Simulation summary

tetragonal TiZrBi (I4/mmm, tetragonal)
functional: SOGGA
mean atomic volume: 21 Å³ per atom

Ti4SeS (P-6m2)
functional: revTPSS
mean atomic volume: 16 Å³ per atom

tetragonal platinum(II) sulfide (P4₂/mmc, tetragonal), -1.6% (110) biaxial strain
functional: GFN1-xTB (tight binding)
remark: doubtful: it relaxed to a cell whose proportions differ from the given one's by over 8%
mean atomic volume: 19 Å³ per atom
measured: unstrained PtS (P42/mmc): volume 18.36 Å³/atom (diffraction)

1T-tin diselenide (P3̄m1, trigonal)
functional: rVV10
mean atomic volume: 27 Å³ per atom
measured: volume 25.64 Å³/atom (diffraction)

tetragonal LuInOSe₂ (P4/nmm, tetragonal)
functional: r2SCAN+D3(BJ)-ATM
mean atomic volume: 20 Å³ per atom

trigonal Zr₄Si₂CN (P3̄m1, trigonal), -2.25% (0001) biaxial strain
functional: GGA-PBEsol
mean atomic volume: 15 Å³ per atom

BSi2As (I-42d)
functional: GGA-PBEsol
mean atomic volume: 16 Å³ per atom

tetragonal Y₂ScMg (P4mm, tetragonal)
functional: GGA-PBEsol
mean atomic volume: 27 Å³ per atom